DFT results

Mg2FeSbO6 [R3]
functional: r2SCAN+U
bulk modulus: 179 GPa

Ti3N [R-3c], (01-12) surface
functional: DFT (r2SCAN)
surface energy: 2.32 J/m2

ZnIn2SnP4 [I-42m]
functional: DFT (r2SCAN)
formation energy: -0.32 eV/atom

(21-30) BeAlAsTe surface [P63mc]
functional: DFT (r2SCAN)
surface energy: 0.69 J/m2

HoSnF7 [P21]
functional: r2SCAN0
remark: 4f moments left out
magnetic moment: 0.00 μB/atom

2H-CuFeO2 [P63/mmc]
functional: r2SCAN+U
bulk modulus: 159 GPa
measured: CuFeO2 (R-3m): bulk modulus = 148 GPa (powder, high-pressure X-ray diffraction)

Fe2NiBe2Ga [P4/mmm]
functional: DFT (r2SCAN)
magnetic moment: 0.00 μB/atom

BiSc2Te2 [R-3m]
functional: DFT (r2SCAN)
formation energy: -1.03 eV/atom